First-principles data

Q: What does DFT (PBEsol) give for scheelite LaNbO₄ (ε_biax = -0.8% in the (001) plane)?
A: The volume is 13.7 Å³ per atom.
Measurements on unstrained LaNbO4 (C2/c) find a volume of 13.85 Å³/atom (diffraction).

Task: estimate the DFT (PBEsol) result for Be4GeSn (R-3m).
Answer: volume 14.3 Å³ per atom

Q: What does vdW-DF-cx give for LiIn₂SbS₂ (I4̄m2)?
A: The volume is 26.7 Å³ per atom.

Task: estimate the vdW-DF3-opt1 result for the Sc-Mo compound ScMo₅ (C2/m) (ε_biax = +1.5% in the (001) plane).
Answer: volume 16.3 Å³ per atom

Task: estimate the DFT (PBEsol) result for the scandium indium selenide ScInSe₂ (R3̄m).
Answer: volume 24.3 Å³ per atom

Q: What does HSEsol+SOC give for the Ta-Rh compound TaRh₂ (Cmmm) (ε_biax = +1.6% in the (001) plane)?
A: The volume is 14.7 Å³ per atom.

Task: estimate the DFT (r2SCAN) result for Sc₄C₂SbP (P6̄m2).
Answer: volume 16.9 Å³ per atom

Task: estimate the DFT (r2SCAN) result for Pb6CdSTe6 (R3m) (+1.5% biaxial strain in the (0001) plane).
Answer: volume 33.0 Å³ per atom

Task: estimate the DFT (r2SCAN) result for the strontium copper hydride SrCuH₄ (I4/mcm).
Answer: volume 12.1 Å³ per atom

Q: What does PET-MAD-S 1.6 (machine-learned potential) give for CdAl₂SiN₄ (I4̄2m) (under 10 GPa)?
A: The volume is 10.6 Å³ per atom.

Task: estimate the PBEsol+D3 result for the sodium lead cadmium chloride Na₂PbCdCl₆ (R3) (+1.5% strain applied along the [11̄00] axis).
Answer: volume 25.0 Å³ per atom

Task: estimate the DFT (PBEsol) result for the Ni-Au compound Ni₄Au (R3̄m) (under 4 GPa).
Answer: volume 11.8 Å³ per atom

Task: estimate the vdW-DF3-opt1 result for ZrAgGa2 (P4/mmm) (at 4.5 GPa).
Answer: volume 16.6 Å³ per atom

Q: What does PET-OMat-S (machine-learned potential) give for the Ti-Ru-Ni compound Ti₂Ru₃Ni (R3̄m)?
A: The volume is 14.6 Å³ per atom.

Task: estimate the mBEEF result for the platinum copper boride Pt₂CuB (P3̄m1).
Answer: volume 12.8 Å³ per atom

Q: What does PET-MAD-S 1.6 (machine-learned potential) give for the Mg-Hf-Zr-Cu compound Mg₂HfZrCu₄ (P4/mmm)?
A: The volume is 15.9 Å³ per atom.

Task: estimate the HISS result for the Nb-V-Mo compound Nb₄V₃Mo₂ (P3̄m1).
Answer: volume 15.7 Å³ per atom

Task: estimate the rMS-RPBEl result for Ni2Sn3 (P63/mmc).
Answer: volume 18.7 Å³ per atom

Task: estimate the HISS result for SrRu₂SiGe (I4mm).
Answer: volume 18.6 Å³ per atom

Q: What does DFT-LDA give for ScIn3N4 (P-43m)?
A: The volume is 14.9 Å³ per atom.

Task: estimate the DFT (r2SCAN) result for PbO2 (C2/m).
Answer: volume 14.7 Å³ per atom
In the lab, PbO2 (P42/mnm) shows a volume of 13.87 Å³/atom (diffraction).

Task: estimate the DFT (PBEsol) result for In₅Ga₂P₅As₂ (R3m) (under 2 GPa).
Answer: volume 23.9 Å³ per atom

Q: What does DFT (r2SCAN) give for SrMg2Y (Fm-3m)?
A: The volume is 31.8 Å³ per atom.

Task: estimate the HSE06+D3(BJ) result for SeOF₂ (P1) (under 3 GPa).
Answer: volume 14.4 Å³ per atom
When SeOF2 (Pca21) at ambient pressure is measured, the volume is 16.44 Å³/atom (diffraction).

Task: estimate the DFT (PBEsol) result for scheelite-type ZrGeO₄ (under 15 GPa).
Answer: volume 9.8 Å³ per atom
As measured, ZrGeO4 (I41/a) at ambient pressure has a volume of 10.41 Å³/atom (diffraction).

Q: What does r2SCAN+SOC give for MgLaPd2 (P4/mmm)?
A: The volume is 20.2 Å³ per atom.

Task: estimate the DFT (r2SCAN) result for Ti3ZnAl2 (Cmmm).
Answer: volume 15.8 Å³ per atom

Task: estimate the HSE06+D3 result for Zn₃Ga₃Te₂SeI₃ (P31m).
Answer: volume 30.8 Å³ per atom

Q: What does DFT (PBEsol) give for the cadmium iron silicide Cd₂Fe₃Si (R3̄m) (ε_biax = +2.4% in the (0001) plane)?
A: The volume is 14.2 Å³ per atom.

Q: What does DFT (PBEsol) give for Y2CuIn (P4/mmm)?
A: The volume is 22.9 Å³ per atom.

Task: estimate the DFT-LDA result for the strontium cadmium oxide Sr₂CdO₃ (P3̄m1).
Answer: volume 14.9 Å³ per atom

Q: What does rVV10 give for Ga₂TeSe (P6̄m2)?
A: The volume is 28.5 Å³ per atom.